With an estimate of Ce³⁺'s light (PBEsol ΔSCF and a learned potential's force constants, scaled to measurement), we obtain for BaSi4O9 (P321) an estimated Ce³⁺ 5d–4f photoluminescence (PL) energy of 3.90 eV.
With an estimate of Ce³⁺'s light (r2SCAN+U ΔSCF and a learned potential's force constants, scaled to measurement), we obtain for GaLiN2Sr (C2/m, No. 12) an estimated Ce³⁺ 5d–4f photoluminescence (PL) energy of 2.10 eV.